Calculated properties

## Mg3RuO6(21-34) [R-3]
r²SCAN results
surface energy per unit area: 1.09 J/m²

## geikielite (MgTiO3) [R-3]
r²SCAN results
atomic volume: 10.2 Å³/atom
experimental value: volume = 10.25 Å³/atom (diffraction)

## FeRu3O8 [Immm]
r²SCAN results
magnetic moment: 0.19 μB per atom

## MnAm2N3 [Immm]
r²SCAN results
magnetic moment: 1.33 μB per atom

## BaSiO3 [P212121], interstitial C
r²SCAN results
volume change on inserting one C atom: 20.3 Å3
Δμ_tot of the cell upon incorporation of a single C atom: 2 μ_B

## Zr3Cu4Si4 [Immm]
r²SCAN results
atomic volume: 14.8 Å³/atom

## TiTaRe2(211) [Fm-3m]
r²SCAN results
surface energy per unit area: 3.49 J/m²

## CdI2-type GeS2
rev-vdW-DF2 results
atomic volume: 19.9 Å³/atom
experimental value: GeS2 (I-42d): volume = 22.88 Å³/atom (diffraction)